Calculated properties

1. SnLu2Te4 (P4_122): r2SCAN+rVV10 cell volume per atom 33.3 Å^3/atom
2. Na2O2 (P63/mmc): the RPA on the volume (on PBEsol's orbitals) volume in the random-phase approximation 12.47 Å^3/atom [measured: Na2O2 (P-62m): volume = 12.48 Å³/atom (diffraction)]
3. Hg2K5 (C2/c), non-spin-polarized: PBE enthalpy of formation -0.16 eV per atom
4. Mn3Ni2F10 (C2/m): r2SCAN+U magnetic moment 0.73 Bohr magnetons per atom